Compound & Symmetry & Case & lab value & Functional & Atomic volume [Å^3/atom] \\
\hline
hexagonal vanadium molybdenum nitride VMoN$_2$ & P-6m2, No. 187 & biaxially strained by -1.5% in the (0001) plane & - & DFT-PBEsol & 8.9 \\
ReMoS4 & P-6m2 & - & - & PBE+D3(BJ) & 17.0 \\
orthorhombic ordered BaZr$_{0.5}$Ti$_{0.5}$O$_3$ & Pmm2, No. 25 & -0.8% uniaxial strain parallel to [100] & - & DFT-PBEsol & 13.8 \\
Ga4SnO8 & C2/m & - & - & MACE-MPA-0 (machine-learned potential) & 12.0 \\
Ag3Sb & Pmm2 & -2% uniaxial strain along [001] & unstrained Ag3Sb (Pmm2): volume = 18.93 Å³/atom (diffraction) & optB88-vdW & 20.8 \\
CdZn3Se4 & P3m1 & - & - & DFT (r2SCAN) & 24.2 \\
Eu2HgAl & Fm-3m & - & - & DFT-PBE & 28.4 \\
monoclinic barium lanthanum niobium oxide Ba$_2$LaNbO$_6$ & C2/m, No. 12 & - & volume = 16.10 Å³/atom (diffraction) & MACE-MPA-0 (machine-learned potential) & 16.7 \\
cubic Sn (elemental tin) & Fm-3m, No. 225 & - & Sn (I41/amd): volume = 27.06 Å³/atom (298 K, diffraction) & DFT-PBEsol & 26.6 \\
PdPtSi & P-62m & - & - & DFT-PBEsol & 14.2 \\
rock-salt germanium(II) sulfide & Fm-3m, No. 225 & - & GeS (Pnma): volume = 20.48 Å³/atom (diffraction) & r2SCAN+rVV10 & 19.4 \\
rhombohedral iron cobalt aluminum arsenide FeCoAl$_2$As$_2$ & R-3m, No. 166 & biaxially strained by -2% in the (11-20) plane & - & DFT-PBE & 14.7 \\
Pb3HfSn2O9 & P4/mmm & at 2.5 GPa & - & DFT-PBE & 13.9 \\
Ti$_4$AlN$_3$ MAX phase & - & biaxially strained by +2% in the (0001) plane & unstrained Ti4AlN3 (P63/mmc): volume = 11.33 Å³/atom (diffraction) & DFT-PBEsol & 11.4 \\
trigonal Ag-Pt compound AgPt & P3m1, No. 156 & - & - & DFT-PBEsol & 15.6 \\
tetragonal ordered CdS$_{0.5}$Se$_{0.5}$ & P4/mmm, No. 123 & biaxially strained by -1% in the (001) plane & - & PET-MAD-S 1.6 (machine-learned potential) & 21.3 \\
hexagonal NbP (niobium monophosphide) & P-6m2, No. 187 & - & - & DFT-PBE & 16.2 \\
Cu2AuIn & F-43m & at 12 GPa & - & SevenNet-l3i5 (machine-learned potential) & 14.7 \\
Pb4SnTe5 & C2/m & - & - & DFT-PBEsol & 33.0 \\
GaAlSe3 & Cm & - & - & DFT-PBEsol & 22.0 \\
Hg2STe & P-4m2 & - & - & Stillinger-Weber (force field) & 29.1 \\
tetragonal Fe-Co-Mn-Ni compound FeCo$_2$MnNi$_4$ & P-4m2, No. 115 & - & - & MACE-MPA-0 (machine-learned potential) & 11.3 \\
rhombohedral Pd-Fe compound PdFe & R-3m, No. 166 & - & - & DFT-PBEsol & 13.3 \\
H2InCrO4 & Pm & - & - & MACE-MPA-0 (machine-learned potential) & 9.2 \\
Cu3Au-type HfRh$_3$ & - & - & volume = 14.96 Å³/atom (diffraction) & MACE-MPA-0 (machine-learned potential) & 15.5 \\
monoclinic titanium copper oxide TiCu$_3$O$_4$ & P2/m, No. 10 & at a pressure of 4.5 GPa & - & DFT-PBEsol & 10.9 \\
tetragonal indium cadmium oxide In$_2$CdO$_4$ & I4/mmm, No. 139 & at a pressure of 4 GPa & In2CdO4 (Fd-3m) at ambient pressure: volume = 13.75 Å³/atom (diffraction) & PET-MAD-S 1.6 (machine-learned potential) & 12.5 \\
trigonal scandium gallium oxide ScGa$_3$O$_6$ & P-3m1, No. 164 & - & - & MACE-MPA-0 (machine-learned potential) & 11.0 \\
GeSiN2 & R3m & -1% biaxial strain in the (0001) plane & - & MACE-MPA-0+D3(BJ) (machine-learned potential) & 12.9 \\
monoclinic ordered Ta$_{0.5}$Nb$_{0.5}$O$_2$ & P2$_1$/c, No. 14 & biaxially strained by -1.5% in the (010) plane & - & DFT (r2SCAN) & 11.6 \\
orthorhombic ordered Ga$_{1.5}$Al$_{0.5}$BN$_3$ & Amm2, No. 38 & at a pressure of 2 GPa & - & rev-vdW-DF2 & 11.9 \\
hexagonal gallium aluminum nitride GaAl$_2$N$_3$ & P6$_3$mc, No. 186 & - & - & DFT-PBEsol & 10.8 \\